Calculations on the rubidium palladium cobalt oxide Rb₃PdCoO₄ (Cmcm) with PBE+U yield a net magnetization of 0.0 μB/atom.
With r2SCAN+D3(BJ), we obtain for the lanthanum telluride LaTe₂ (P4/nmm) a V/N of 32 Å³ per atom. As measured, it has a volume of 31.74 Å³/atom (diffraction).
Calculations on the cesium niobium tungsten oxide CsNbWO₆ (Imma) ((100) in-plane biaxial strain of +1.5%) with r2SCAN meta-GGA yield a V/N of 16 Å³ per atom.
Calculations on ZnGeSi₂P₄ (I-4) with MACE-MPA-0 (machine-learned potential) (remark: doubtful: it relaxed to a cell whose proportions differ from the given one's by over 8%) yield a single-crystal elastic constant C44 of 11.02 GPa.
Calculations on the ruthenium cobalt platinum silicide RuCo₂PtSi₈ (P4/mmm) with MACE-MPA-0 (machine-learned potential) (remark: without LO-TO splitting) yield a highest phonon wavenumber at q = 0 (without LO–TO splitting) of 353 cm-1.
With optB86b-vdW, we obtain for Pd2TeSe3 (Pc) an electronic density of states near the Fermi level (within about 0.4 eV) of 0.580 states/eV per atom.
Calculations on Ca₃In intermetallic (Fm-3m) ((001) in-plane biaxial strain of +2%) with r2SCAN meta-GGA yield an electronic density of states near the Fermi level (within about 0.2 eV) of 0.674 states/eV per atom, an average Fermi velocity of 4.206 10⁵ m/s, an E(ε) − E(0) of 2.349 meV/atom and a mean in-plane normal stress in the tension-positive convention of 0.619 GPa.
With GGA-PBEsol, we obtain for WMo2Si6 (C222) (-1% uniaxial strain along [100]) an E(ε) − E(0) of 1.671 meV/atom and a tension-positive uniaxial stress of -4.074 GPa.
With GGA-PBEsol, we obtain for the ruthenium cobalt nickel silicide RuCo₂NiSi₈ (R3m) (uniaxial strain ∥ [11-20]: -4.5%, transverse dimensions constant) an electronic density of states near the Fermi level (within about 0.4 eV) of 0.291 states/eV per atom, an E(ε) − E(0) of 23.85 meV/atom and a tension-positive uniaxial stress of -13.14 GPa.
Calculations on the magnesium zinc oxide MgZn₂O₃ (Cmc2₁) with RPBE yield a V/N of 13 Å³ per atom.
With GGA-PBE, we obtain for θ-CuGa2 (P4/mmm) (+1.5% uniaxial strain along [110], other dimensions held) an average nearest-neighbor distance ⟨dNN⟩ of 2.570 Å, a shortest Ga–neighbor distance in the first coordination shell of 2.546 Å and a maximum first-shell bond length around gallium of 2.879 Å.
Calculations on K₂BiSbO₆ (R3) ((10-10) in-plane biaxial strain of -4.5%) with MACE-MPA-0 (machine-learned potential) yield an E(ε) − E(0) of 23.18 meV/atom and a mean in-plane normal stress in the tension-positive convention of -5.080 GPa.
With HSE06@PBE, we obtain for SbAlO₃ (P4mm) a calculated band gap Eg of 2.2 eV.
Calculations on the barium strontium zirconium oxide BaSrZr₂O₆ (Pmm2) with GGA-PBE yield a lowest optical phonon frequency at Γ (imaginary shown as negative) of 44.75 cm-1.
With SevenNet-0 (machine-learned potential), we obtain for W₂CoNi intermetallic (Pmmm) ((001) in-plane biaxial strain of +1.5%) an E(ε) − E(0) of 6.124 meV/atom and a mean in-plane normal stress in the tension-positive convention of 5.101 GPa.
Calculations on the manganese iron tin germanide Mn₃Fe₃SnGe (P-6m2) (under 10 GPa) with DFT-LDA yield a net magnetization of 1.2 μB/atom.
Calculations on antiperovskite CdCNi₃ (Pm-3m) with DFT-LDA yield a formation energy per atom of 0.0 eV per atom.
Calculations on In₂CuSn intermetallic (P-3m1) with SevenNet-0 (machine-learned potential) (remark: doubtful: it relaxed to a cell whose proportions differ from the given one's by over 8%; without LO-TO splitting) yield a highest phonon wavenumber at q = 0 (without LO–TO splitting) of 144 cm-1.
Calculations on the sodium lithium sulfide Na₃LiS₄ (P3m1) ((0001) plane strained biaxially by +2%, remaining dimensions unchanged) with GGA-PBEsol yield a calculated band gap Eg of 1.2 eV.
Calculations on HfSeS (P-3m1) ((0001) plane strained biaxially by +3%, remaining dimensions unchanged) with PBE+D3(BJ) yield a harmonic mean of the directional hole effective masses of 0.280 m_e, an E(ε) − E(0) of 18.99 meV/atom and a mean in-plane normal stress in the tension-positive convention of 4.155 GPa.
Calculations on Ce₃Ga intermetallic (Pm-3m) with GGA-PBEsol yield a calculated band gap Eg of 0.0 eV.
Calculations on the barium calcium hafnium oxide BaCaHf₂O₆ (I-42m) with GGA-PBE yield a V/N of 14 Å³ per atom.
With GGA-PBE, we obtain for SnGeO₄ (P2₁/c) ((001) plane strained biaxially by +3%, remaining dimensions unchanged) (remark: doubtful: the gap is so narrow that the bands may be inverted) a harmonic mean of the directional hole effective masses of 2.184 m_e.
With DFT-LDA, we obtain for Al₄C₂Ge (R3m) (under 12 GPa) a unit-cell parameter a of 3.124 Å, a c of 31.32 Å, a density ρ of 3.849 g/cm^3, an average nearest-neighbor distance ⟨dNN⟩ of 2.043 Å, a shortest Ge–neighbor distance in the first coordination shell of 2.425 Å and a maximum first-shell bond length around germanium of 2.425 Å.